| crystal | space group | case | theory | remark | volume [Å³/atom] | expt. |
|---|---|---|---|---|---|---|
| intermetallic SrMnSn$_{3}$ | Pm$\bar{3}$m | - | DFT (PBEsol) | not the ground state | 26.0 | - |
| tungsten niobium chromium nitride (WNb$_{2}$Cr$_{2}$N$_{5}$) | Imm2 | - | DFT (PBEsol) | - | 9.6 | - |
| gold copper oxide (AuCuO) | P2$_{1}$/m | -0.5% (100) biaxial strain | r2SCAN meta-GGA | - | 15.1 | - |
| C$_{4}$H$_{8}$Cl$_{2}$N$_{8}$Zn | P2$_{1}$/c | at 1.5 GPa | r2SCAN+D3(BJ) | - | 10.5 | C4H8Cl2N8Zn (P21/c) at ambient pressure: volume 12.12 Å³/atom (293 K, diffraction) |
| intermetallic La$_{5}$Ag$_{4}$Cd | P4/mmm | - | r2SCAN meta-GGA | - | 28.3 | - |
| Sc4Al2O | I4/mmm | - | MACE-MPA-0 (machine-learned potential) | - | 19.2 | - |
| K2RuI6 | Fm-3m | - | MACE-MPA-0 (machine-learned potential) | - | 40.6 | - |
| intermetallic Y$_{3}$Pt | Cmcm | at 6 GPa | PET-MAD-S 1.6 (machine-learned potential) | - | 25.1 | - |